DFT-LDA gives Au2CaGeSe2Te2 (C2, No. 5) an electron band mass of 0.38 m0. SOGGA11 predicts that TaAs (I41md) has a lowest zone-centre optic mode frequency (negative when imaginary) of 115.8 cm⁻¹. GFN1-xTB (tight binding) gives cubic MgTi2O4 (+2% [001] uniaxial strain) (remark: without LO-TO splitting) a maximum zone-center phonon frequency (no LO-TO splitting) of 549 cm⁻¹. DFT (PBEsol) gives Ag2In4Ni2BiSb3 (C2, No. 5) a N(E) within ~0.4 eV of EF of 0.460 states/eV per atom. PET-OMat-S (machine-learned potential) predicts that ordered Al1.5Ga0.5SbBi (Fmm2, No. 42) (-3% uniaxial deformation along [010], cell otherwise fixed) has an energy relative to the unstrained structure of 7.792 meV/atom and a σ (uniaxial, tension positive) of -2.651 GPa. DFT-LDA predicts that D022 niobium trialuminide (I4/mmm, No. 139) has a N(E) within ~0.2 eV of EF of 0.160 states/eV per atom and an average vF of 2.960 10⁵ m/s. DFT-LDA gives WCu2 (P6/mmm, No. 191) (in the TiCu2 lattice) (remark: without LO-TO splitting) a maximum zone-center phonon frequency (no LO-TO splitting) of 268 cm⁻¹. DD-RSH-CAM predicts that Li2SnBr6 (R-3) (at 4 GPa) has a calculated band gap of 4.14 eV. rev-vdW-DF2 predicts that Zr4W (P-1, No. 2) has a N(E) within ~0.4 eV of EF of 1.260 states/eV per atom. PET-OMAD-S (machine-learned potential) gives ZnCuSnSiAs4 (I-4, No. 82) a polycrystalline transverse sound velocity of 2.148 km s⁻¹ and a Debye characteristic temperature from elastic data of 254.6 K. DFT (PBEsol) predicts that Cd2HgAsI3 (Pm, No. 6) has a bulk elastic modulus of 15 GPa. r2SCAN+D3(BJ) gives HfSn3S3Se5 (P3m1) (+1% uniaxial strain along [11-20]) a unit-cell edge length a of 3.753 Å, a length of lattice vector c of 24.41 Å, a density of 5.685 g/cm3, an average nearest-neighbour interatomic distance of 2.631 Å, a shortest Sn–X distance (X in the first shell) of 2.592 Å and a longest Sn–neighbour distance in the first coordination sphere of 2.698 Å. MACE-MPA-0 (machine-learned potential) predicts that Mo5Sn (Cmmm, No. 65) has a volume of 16.5 Å³/atom. DFT (PBEsol) gives manganese aluminum (Pm-3m, No. 221) (under biaxial strain of -1% in the (111) plane) a lowest zone-centre optic mode frequency (negative when imaginary) of 340.4 cm⁻¹. DFT-LDA gives Cu2Pb3Se2Te3 (R3m, No. 160) a N(E) within ~0.2 eV of EF of 0.515 states/eV per atom. DFT (PBEsol) gives MgAl2O4 (Cmcm) a volume of 8.6 Å³/atom. In the lab, MgAl2O4 (Fd-3m) shows a volume of 9.87 Å³/atom (diffraction). MACE-MPA-0 (machine-learned potential) gives europium oxychloride (R-3m, No. 166) a volume of 21.7 Å³/atom. In experiments on EuOCl (P4/nmm), the volume is 17.54 Å³/atom (diffraction). DFT (r2SCAN) predicts that Rb3TlCl4 (I4/mmm, No. 139) (biaxially strained by +3% in the (100) plane, cell otherwise fixed) (remark: without LO-TO splitting) has a maximum zone-center phonon frequency (no LO-TO splitting) of 131 cm⁻¹. hybrid DFT (HSE06) gives CdHgZn4S4Se2 (Cm, No. 8) an average distance from Hg to its 4 nearest neighbors of 2.600 Å and an average distance from Cd to its 4 nearest neighbors of 2.585 Å. PET-OMat-S (machine-learned potential) gives Hf3Ru2Ni (P4/mmm, No. 123) a lowest zone-centre optic mode frequency (negative when imaginary) of 65.96 cm⁻¹. optB88-vdW gives ordered TiGe0.5Si1.5 (P4/mmm, No. 123) a N(E) within ~0.4 eV of EF of 0.807 states/eV per atom. optB88-vdW gives potassium azide (R-3m, No. 166) a volume of 19.7 Å³/atom. When KN3 (I4/mcm) is measured, the volume is 16.62 Å³/atom (diffraction). hybrid DFT (HSE06) gives ScIrCoIn (I-4m2, No. 119) a calculated band gap of 0.00 eV. hybrid DFT (HSE06) gives RbCs2TeF (P4/mmm, No. 123) a density of 4.282 g/cm3, an average nearest-neighbour interatomic distance of 3.115 Å, a unit-cell edge length a of 5.832 Å, a length of lattice vector c of 5.675 Å and a mean Cs-site bond distance (CN = 2) of 2.916 Å. DFT (PBEsol) predicts that ScRhPt2 (P4/mmm, No. 123) (-1% [100] uniaxial strain) has a volume of 15.0 Å³/atom. hybrid DFT (HSE06) predicts that Ba3Pb2SnS6 (C2, No. 5) has a calculated band gap of 2.57 eV. PBEsol+DMFT gives TiRuPtAl (I-4m2, No. 119) a largest long-lived d-shell local moment in the paramagnetic state of 0.069 μ_B, a maximum instantaneous local moment of a d shell of 1.523 μ_B and a mass enhancement m*/m of 1.115. vdW-DF3-opt2 gives ordered Mg0.25Cd0.25Zn0.5O (I-42m, No. 121) a hole conductivity effective mass (directional harmonic mean) of 0.539 m0. WC predicts that SrRhF6 (R-3, No. 148) has a calculated band gap of 0.00 eV. DFT (PBEsol) predicts that Cs2MoCl4Br2 (I4/mmm) has a bulk elastic modulus of 12 GPa. PET-OMAD-S (machine-learned potential) predicts that ordered Ge0.5Sn0.5S0.75Se0.25 (R3m, No. 160) has a Hill shear modulus of 22.09 GPa, a Young's modulus (Voigt–Reuss–Hill average) of 56.75 GPa, a C11 of 87.82 GPa, a C12 of 23.34 GPa, a C13 of 35.38 GPa and a C33 of 45.73 GPa. r2SCAN+rVV10 gives MnAu2Ga (Fm-3m) (+2.4% uniaxial strain along [110]) a volume of 16.2 Å³/atom.